Calculated properties

With PBEsol, we obtain for Al2In2PNSb2 (#156) ((1,1) superlattice) an E_f of -0.05 eV per atom.
With PBE, we obtain for ordered ZnSe0.5S0.5 (#156) ((4,4) superlattice) a harmonic mean of the directional hole effective masses of 0.358 mₑ.
With PBEsol, we obtain for Co2CrTiSb2 (#160) an E_f of -0.32 eV per atom.
Calculations on ordered BaTe0.5Se0.5 (#123) ((1,1) superlattice) with LDA (remark: doubtful) yield an effective mass of electrons of 0.36 mₑ.
With PBEsol, we obtain for a 2D sheet of GeBi2SeTe3 (remark: doubtful) an electron affinity χ of 3.96 eV.
Calculations on Ag3Al3Li2 (#47) ((1,1) superlattice) with r2SCAN yield a volume per atom of 15.7 Å³/atom.
With SevenNet-0 (machine-learned potential), we obtain for BaSrNbTiO6 (P4/mmm) (2 + 2 superlattice) a Hill-averaged shear modulus GH of 78.84 GPa, a polycrystalline Young's modulus (Hill) of 202.9 GPa, a C11 of 283.4 GPa, a C12 of 98.05 GPa, a C13 of 98.69 GPa and a C33 of 272.7 GPa.
With PBE+D3(BJ), we obtain for NbWSeSTe2 (P3m1) (1 + 1 superlattice) a density ρ of 8.111 g/cc, a mean nearest-neighbour (NN) spacing of 2.588 Å, a lattice constant a of 3.428 Å, a lattice constant c of 12.94 Å, a mean bond length at the S site for 3-fold coordination of 2.456 Å and a mean bond length at the Se site for 3-fold coordination of 2.550 Å.
Calculations on a sheet of TiSe2 with r2SCAN yield a mean density of states in a window of roughly ±0.2 eV centred on EF of 0.273 states/eV per atom.
Calculations on wurtzite AlAs (P63mc) with PBE yield a volume per atom of 23.5 Å³/atom. As measured, AlAs (F-43m) has a volume of 22.67 Å³/atom (diffraction).
Calculations on chalcopyrite AlAgTe2 with r2SCAN yield a harmonic mean of the directional hole effective masses of 0.312 mₑ.
Calculations on ordered Al0.5Ga0.5As (#156) ((1,1) superlattice) with PBE yield a bulk modulus B0 of 64 GPa.
Calculations on a 2D sheet of ordered In0.5Ga0.5S (2L, θ = 180°, S atop S) with PBEsol+D3(BJ) (remark: doubtful) yield an electron affinity χ of 4.86 eV.
Calculations on a 2D sheet of PbI2 (bilayer, 180° twist, I above subsurface I) with HSE03 yield an electron affinity χ of 3.67 eV.
Calculations on SnZrS3Te (#1) ((3,3) superlattice) with r2SCAN yield an E_f of -0.80 eV per atom.
Calculations on AgCuTa2S4 (#156) ((1,1) superlattice) with MACE-MPA-0 (machine-learned potential) yield an ω_max(Γ) of the simulation cell of 417.1 1/cm.
Calculations on GaAlIn4As4Sb2 (#156) ((1,1) superlattice) with r2SCAN yield a volume per atom of 28.7 Å³/atom.
With PBEsol, we obtain for Sn2Ge2SeSTe2 (#6) ((1,1) superlattice) (remark: doubtful: the gap is so narrow that the bands may be inverted) an effective mass of electrons of 0.40 mₑ.
Calculations on B2AsSb (#160) with PBEsol yield an effective mass of electrons of 0.30 mₑ.
With PBE, we obtain for PbSnSSe (#156) ((1,1) superlattice) a volume per atom of 29.1 Å³/atom.
Calculations on a 2D sheet of GaInSSe (bilayer, 180° twist, Se on top of In) with HSE06+D3(BJ) yield a theoretical band-gap energy of 2.15 eV.
Calculations on ordered CdTe0.5Se0.5 (#129) ((4,4) superlattice) with CHGNet 0.3.0 (machine-learned potential) (remark: doubtful: it relaxed to a cell whose proportions differ from the given one's by over 8%) yield a volume per atom of 28.6 Å³/atom.
With MACE-MPA-0 (machine-learned potential), we obtain for Hg2SiGeN4 (P3m1) (1 + 1 superlattice) a volume per atom of 13.4 Å³/atom.
Calculations on NbTaAg2O6 (#148) ((1,1) superlattice) with MACE-MPA-0 (machine-learned potential) yield a volume per atom of 12.6 Å³/atom.